Computed values

FeCo2Al4 (space group I4/mmm, #139) was studied in r2SCAN (remark: doubtful; without LO-TO splitting), where its highest-frequency Γ mode without LO–TO splitting equals 416 cm^-1. TaNbN (space group P-3m1, #164) was studied in PBEsol (remark: without LO-TO splitting), where its highest-frequency Γ mode without LO–TO splitting equals 579 cm^-1. AuGeAs2 (space group C2/m, #12) (at 5 GPa) was studied in BLYP (remark: without LO-TO splitting), where its highest-frequency Γ mode without LO–TO splitting equals 247 cm^-1. ScZrRuRh (space group P4mm) was studied in PBEsol (remark: without LO-TO splitting), where its highest-frequency Γ mode without LO–TO splitting equals 309 cm^-1. Within PET-MAD-S 1.6 (machine-learned potential), BeZn4Se5 (space group I-4m2, #119) (remark: without LO-TO splitting) is found to have a highest-frequency Γ mode without LO–TO splitting of 507 cm^-1. SrGaSn3 (space group I4mm) was studied in PBEsol (remark: without LO-TO splitting), where its highest-frequency Γ mode without LO–TO splitting equals 184 cm^-1. LaAgSeS (space group P3m1, #156) was studied in PBEsol (remark: without LO-TO splitting), where its highest-frequency Γ mode without LO–TO splitting equals 299 cm^-1. ordered W0.25Mo0.75Te2 (space group Imm2, #44) (-1.5% (010) biaxial strain) was studied in rVV10 (remark: without LO-TO splitting), where its highest-frequency Γ mode without LO–TO splitting equals 274 cm^-1. Within r2SCAN, GdSnC (space group P4/nmm, #129) (same cell size and shape as GdSnO) (remark: without LO-TO splitting) is found to have a highest-frequency Γ mode without LO–TO splitting of 451 cm^-1. Ga7AlAs7Sb (space group R3m, #160) was studied in PBEsol (remark: without LO-TO splitting), where its highest-frequency Γ mode without LO–TO splitting equals 366 cm^-1. Cd2AsI (space group I-42d, #122) (same cell size and shape as Cd2AsBr) was studied in PBEsol (remark: without LO-TO splitting), where its highest-frequency Γ mode without LO–TO splitting equals 267 cm^-1. Within CHGNet 0.3.0 (machine-learned potential), CoAsS (space group Pmn21, #31) (applied [010]–[001] shear of +2.4%) (remark: without LO-TO splitting) is found to have a highest-frequency Γ mode without LO–TO splitting of 256 cm^-1. Within PET-OMAD-S (machine-learned potential), Li3Lu2ScPt3Sn3 (space group Imm2) (on the lattice of Li3Lu2ScPt3Ge3) (remark: without LO-TO splitting) is found to have a highest-frequency Γ mode without LO–TO splitting of 404 cm^-1. Rh5Mg (space group Cmmm, #65) was studied in PBEsol (remark: without LO-TO splitting), where its highest-frequency Γ mode without LO–TO splitting equals 318 cm^-1. Within PBEsol, WRu4Al3 (space group I4/mmm, #139) (remark: without LO-TO splitting) is found to have a highest-frequency Γ mode without LO–TO splitting of 374 cm^-1. Within r2SCAN, RuNiMgGa (space group F-43m, #216) (same cell size and shape as RuNiZnGa) (remark: without LO-TO splitting) is found to have a highest-frequency Γ mode without LO–TO splitting of 363 cm^-1. Within PET-MAD-S 1.6 (machine-learned potential), GePbS4 (space group I-4, #82) (remark: without LO-TO splitting) is found to have a highest-frequency Γ mode without LO–TO splitting of 384 cm^-1. TiCoSi (space group P-62m) was studied in PBEsol (remark: without LO-TO splitting), where its highest-frequency Γ mode without LO–TO splitting equals 451 cm^-1. Within r²SCAN+rVV10, BaCa2I6 (space group R-3m) (remark: without LO-TO splitting) is found to have a highest-frequency Γ mode without LO–TO splitting of 207 cm^-1. As measured, YPO4 (I41/amd) has a highest zone-centre phonon of 1058 cm⁻¹ (Raman). xenotime YPO4 (space group I41/amd) was studied in PBEsol (remark: without LO-TO splitting), where its highest-frequency Γ mode without LO–TO splitting equals 1037 cm^-1. Within SevenNet-l3i5 (machine-learned potential), Ca2HfSe4 (space group I4/mmm, #139) (remark: without LO-TO splitting) is found to have a highest-frequency Γ mode without LO–TO splitting of 237 cm^-1. MoRhCu2 (space group P4/mmm, #123) was studied in HISS (remark: doubtful: it relaxed to a cell whose proportions differ from the given one's by over 8%; without LO-TO splitting), where its highest-frequency Γ mode without LO–TO splitting equals 240 cm^-1. Within r2SCAN, Hf2AlN MAX phase (remark: without LO-TO splitting) is found to have a highest-frequency Γ mode without LO–TO splitting of 534 cm^-1. Within LDA, RbCaSbI6 (space group P312, #149) (remark: doubtful: it relaxed to a cell whose proportions differ from the given one's by over 8%; without LO-TO splitting) is found to have a highest-frequency Γ mode without LO–TO splitting of 199 cm^-1. Cd2Y6Ga3Si (space group I4mm) was studied in r2SCAN (remark: without LO-TO splitting), where its highest-frequency Γ mode without LO–TO splitting equals 235 cm^-1. Within PET-OMat-S (machine-learned potential), LaOF (space group F-43m) (remark: without LO-TO splitting) is found to have a highest-frequency Γ mode without LO–TO splitting of 344 cm^-1. ordered Ta0.5Nb0.5 (space group Fd-3m, #227) was studied in rev-vdW-DF2 (remark: without LO-TO splitting), where its highest-frequency Γ mode without LO–TO splitting equals 203 cm^-1. Cs2AuCdI (space group P4/nmm) was studied in PET-OMat-S (machine-learned potential) (remark: without LO-TO splitting), where its highest-frequency Γ mode without LO–TO splitting equals 109 cm^-1. Within r2SCAN, CdSnSe2 (space group P4/mmm) (remark: without LO-TO splitting) is found to have a highest-frequency Γ mode without LO–TO splitting of 122 cm^-1. Within PBEsol, L12 Ni3In (+2.4% uniaxial deformation along [001]) (remark: without LO-TO splitting) is found to have a highest-frequency Γ mode without LO–TO splitting of 257 cm^-1. Within PBEsol, IrSbTe (space group Pca21, #29) (remark: without LO-TO splitting) is found to have a highest-frequency Γ mode without LO–TO splitting of 208 cm^-1. GaAl2P2As (space group P3m1, #156) (+2% uniaxial deformation along [11-20]) was studied in r2SCAN (remark: without LO-TO splitting), where its highest-frequency Γ mode without LO–TO splitting equals 439 cm^-1.